[vdW-DF-C09] V11Ir (#71), (001)-oriented surface, 12.5 Å thick layer: DOS near E_F (about ±0.2 eV) = 1.232 states/eV per atom
[HSE] Hf3Zr3NiBi2 (#157), neutral Zr monovacancy, 27-atom cell, chemical potentials of the pure elements (remark: doubtful: it includes the strain energy of another functional's geometry): formation enthalpy = 2.66 eV
[SG4] UBC (Cmcm), (100) surface, 7.2 Å film (remark: doubtful: it includes the strain energy of another functional's geometry): surface energy σ = 3.04 J/m²
[OFR2] Pt7Ni5 (#10), neutral Pt monovacancy (next to 5 Ni and 7 Pt), in the platinum-rich limit, using a cell of 24 atoms (remark: doubtful: it includes the strain energy of another functional's geometry): formation enthalpy = 1.48 eV
[GGA-PBEsol] Ti2Mo2N3 (#139): formation energy from the elements = -1.24 eV atom⁻¹
[HSE] AuCu4 (#71), (010)-oriented surface, 7.1 Å thick layer: DOS near E_F (about ±0.2 eV) = 0.257 states/eV per atom
[r²SCAN] Cd2B2O5 (#2): a-axis lattice constant = 3.450 Å, length of lattice vector b = 6.372 Å, unit-cell parameter c = 9.967 Å; vs experimental value: a = 3.449, b = 6.36, c = 9.95 Å (X-ray structure determination, on the paper's own axes)
[PET-OMat-S (machine-learned potential)] MgMnF4 (#15): min. optical phonon freq. at Γ (imag. as negative) = 118.4 cm⁻¹
[r²SCAN] LaNiCu2 (P-1): DOS near E_F (about ±0.2 eV) = 0.528 states/eV per atom
[LDA] MgTi2Mo (#123), (110)-oriented surface, 11.4 Å thick layer: DOS near E_F (about ±0.2 eV) = 1.265 states/eV per atom
[GGA-PBEsol] Ti7Mn2 (#12): min. optical phonon freq. at Γ (imag. as negative) = 83.24 cm⁻¹
[HSEsol] WAg (Cmme), (001) surface, 9.3 Å film (remark: doubtful: it includes the strain energy of another functional's geometry): surface energy σ = 1.20 J/m²
[HSE] NbWMo4 (#35): DOS near E_F (about ±0.2 eV) = 0.386 states/eV per atom
[HSE] O3-NaTiS2 (#166): DOS near E_F (about ±0.2 eV) = 0.514 states/eV per atom, avg. Fermi velocity v_F = 3.987 10⁵ m/s
[HSE] InAsS3Se (P1): computed band gap E_g = 2.79 eV
[HSE] ordered Mg0.5Hg0.5S, (010) film, roughly 9 angstroms thick, using the ordered phase's crystallographic axes, outermost mercury atoms replaced by lead: EA = 4.56 eV
[GGA-PBEsol] SnSe (#11): computed band gap E_g = 0.20 eV; vs experimental value: SnSe (orthorhombic GeSe-type, Pnma): band gap = 0.92 eV
[SevenNet-0 (machine-learned potential)] WPtAl (I-4m2), Ge substituting for Al (next to 6 Pt and 6 W), 1 in 8: energy of substitution = 1.12 eV
[GGA-PBEsol] EuNiSi2 (Cmcm), Ca substituting for Eu, 1 in 8 (remark: not the ground state): energy of substitution = 0.54 eV
[r²SCAN] Ta2MoS5Se, neutral Se vacancy in a sheet, 36-atom cell: geometric thickness (center to center of the outermost atoms) = 3.346 Å, avg. 1NN radial relaxation around the defect (+ outward, − inward) = 0.213 Å, displacement d_max of the most displaced host atom = 0.538 Å
[MACE-MPA-0 (machine-learned potential)] La2Pd2PAsO2 (#99), neutral As antisite on the P site, 32-atom cell, chemical potentials of the pure elements: formation enthalpy = 0.12 eV
[MACE-MPA-0 (machine-learned potential)] TaMo2MnRu2 (#139): G_H = 58.31 GPa, VRH Young's modulus = 161.8 GPa, highest zone-center phonon frequency of the computed cell = 252.6 cm⁻¹, VRH Poisson's ratio = 0.387, isotropic aggregate V_P = 5.176 km/s, transverse wave speed c_T in a polycrystalline solid = 2.220 km/s
[PET-OMat-S (machine-learned potential)] Heusler YCu2In, (110)-oriented surface, 6.9 Å thick layer: surface energy σ = 1.11 J/m²
[r2SCAN+SOC] Sc5AsSe4 (#71), neutral As antisite on the Se site (site 1 of 2), 30-atom cell, chemical potentials of the pure elements (remark: doubtful: it includes the strain energy of another functional's geometry): formation enthalpy = 0.19 eV
[r2SCAN+rVV10] Cu2ZnGeTe4 (#121), substitutional Mn on the Ge site, 1 out of 4: energy of substitution = -0.56 eV
[r²SCAN] Ta7Mo (#229): a-axis lattice constant = 6.575 Å
[r²SCAN] Sc2Ag2SnS6 (#12), (010)-oriented surface, 11.2 Å thick layer: EA = 4.32 eV
[PET-OMat-S (machine-learned potential)] Co6Ga5Al (Cmmm) (remark: without LO-TO splitting): top zone-centre optical mode = 321 cm⁻¹
[GGA-PBEsol] B2 CoSi, substitutional Nb on the Co site, 12.5% Nb-doped: a-axis lattice constant = 2.817 Å, average distance from the dopant site to its 8 nearest neighbors = 2.509 Å, volumetric strain based on volume per atom = 6.353 %
[SevenNet-l3i5 (machine-learned potential)] PdRh2Se4 (#227): bulk elastic modulus = 83 GPa
[r2SCAN+D3(BJ)-ATM] MgCd3S2Se2 (R3m), (11-20) surface, 10.5 Å film (remark: doubtful: it includes the strain energy of another functional's geometry): surface energy σ = 0.52 J/m²
[GGA-PBEsol] Hf2Ti3Ge4 (P21/c), (100) surface, 12.9 Å film: surface energy σ = 1.90 J/m²